Simulation summary

Compound, Symmetry, System, Theory, Remark, Result, experiment
HfTa2NbC4, Pmm2, -, PET-OMAD-S (machine-learned potential), without LO-TO splitting, maximum zone-center phonon frequency (no LO-TO splitting) 672 1/cm, -
cubic Ag2O, Pn-3m, -, PET-MAD-S 1.6 (machine-learned potential), without LO-TO splitting, maximum zone-center phonon frequency (no LO-TO splitting) 542 1/cm, "highest zone-centre phonon = 540 cm⁻¹ (powder, 300 K, far-infrared absorption)"
HfNbTi2O8, Pm, +3.6% shear strain between [100] and [010], PBEsol, -, magnetic moment per atom 0.05 μB per atom, -
RuRh, P2/m, -, PET-OMAD-S (machine-learned potential), -, cell volume per atom 13.4 Å³/atom, -
Co2SiO4, Fd-3m, -, rSCAN, -, magnetic moment per atom 0.86 μB per atom, -
MgCdO2, P4/mmm, -, PET-OMat-S (machine-learned potential), -, cell volume per atom 12.0 Å³/atom, -
BaCaTi2O6, P4mm, +1% biaxial strain in the (001) plane, MACE-MPA-0 (machine-learned potential), -, E_strain 1.688 meV per atom; direction-averaged in-plane stress σ_ip (positive for tension) 2.187 GPa, -
anatase TiO2, -, -1% biaxial strain in the (110) plane, HSE06, -, calculated VBM–CBM gap 3.53 eV, "unstrained TiO2 (anatase, I41/amd): band gap = 3.2 eV (bulk value)"
Li2SiO3, Cmc2_1, "-3.6% biaxial strain in the (001) plane, other dimensions held", rev-vdW-DF2, -, effective mass of electrons 0.56 mₑ, -
BaSrZr2Te6, P-6m2, -, HSE06, -, calculated VBM–CBM gap 0.00 eV, -
ZnSn7O8, I4mm, -, MACE-MPA-0+D3(BJ) (machine-learned potential), -, E_form -1.46 eV per atom, -
ZrTiNi2, Pm, -, LDA, -, calculated VBM–CBM gap 0.00 eV, -
Na3LiNb4O12, C2, -1.5% biaxial strain in the (001) plane, HSE06@PBE, -, calculated VBM–CBM gap 5.81 eV, -
Er, Fm-3m, -, PBEsol, not the ground state, magnetic moment per atom 2.21 μB per atom, Er (P63/mmc): saturation moment per atom = 9.1 μB
WMo3Te8, Pm, -0.5% uniaxial strain along [010], PBE+D3(BJ), -, calculated VBM–CBM gap 0.00 eV, -
PbSb2O6, R-3m, at 3 GPa, r2SCAN, -, hole eff. mass (directional harmonic avg.) 3.920 mₑ, -
Sn3SiO8, Immm, -, rigid-ion Morse (force field), -, G_H 114.5 GPa; E_VRH 294.0 GPa, -
ZnGa2O4 spinel, -, -, SevenNet-l3i5 (machine-learned potential), -, longitudinal wave velocity of the polycrystalline aggregate 6.682 km/s; polycrystalline transverse sound velocity 3.471 km/s; Θ_D (elastic) 523.1 K, -
Pt2Y, Fd-3m, -, r2SCAN, -, DOS near E_F (about ±0.2 eV) 0.520 states/eV per atom; G_H 80.29 GPa; E_VRH 209.5 GPa; C11 260.2 GPa; C12 138.0 GPa; C44 96.35 GPa, -
HfMo2N3, P63/mmc, -, LDA, -, DOS near E_F (about ±0.4 eV) 0.348 states/eV per atom, -
B32 LiGa, -, -, r2SCAN, -, cell volume per atom 14.9 Å³/atom, volume = 14.54 Å³/atom (diffraction)
In2GaAlO6, P-6m2, "-2.25% biaxial strain in the (0001) plane, other dimensions held", PBE+D3, -, calculated direct band gap 2.543 eV, -
α-quartz SiO2, -, at 3 GPa, PBE, -, effective mass of electrons 0.48 mₑ, "SiO2 (amorphous): electron mass = 0.5 m_e (film, tunnelling effective mass, thermally grown thin oxide, Fowler-Nordheim tunnelling)"
LiNiP, Pnma, -, r2SCAN, doubtful: it includes the strain energy of another functional's geometry, E_form -0.72 eV per atom, -
alpha-LiAlO2, -, +0.8% uniaxial strain along [1-100], rigid-ion Morse (force field), -, minimum optical phonon frequency ω_min at the Γ point (imaginary modes negative) 289.1 1/cm, -
Ga3PAsSb, Imm2, "+2.4% uniaxial strain along [001], other dimensions held", PBE+D3, doubtful: the gap is so narrow that the bands may be inverted, effective mass of electrons 0.03 mₑ, -
AuCu3O8, Amm2, at 4 GPa, LDA, -, DOS near E_F (about ±0.4 eV) 0.657 states/eV per atom, -
BSb, -, sheet, PBE, -, EA 4.18 eV, -
InGa2AlO6, Cm, +1.5% biaxial strain in the (010) plane, PBEsol, -, a-axis lattice constant 12.44 angstrom; lattice constant b 3.067 angstrom; length of lattice vector c 6.126 angstrom; density 5.523 g/cc; mean nearest-neighbour (NN) spacing 1.891 angstrom; minimum first-shell distance around O 1.821 angstrom, -
HfZrSe4, R-3m, at 6 GPa, LDA (VWN), -, DOS near E_F (about ±0.2 eV) 0.365 states/eV per atom, -
CuAuO2, R-3m, at 6 GPa, r2SCAN, -, DOS near E_F (about ±0.2 eV) 0.291 states/eV per atom; average electron speed at the Fermi level 3.943 10⁵ m/s; electron spin polarization in an energy window around E_F -4.83 %; maximum atom-resolved spin moment 0.842 μ_B, -
La2FeAlO6, Fm-3m, -, MACE-MPA-0 (machine-learned potential), -, bulk elastic modulus 161 GPa, -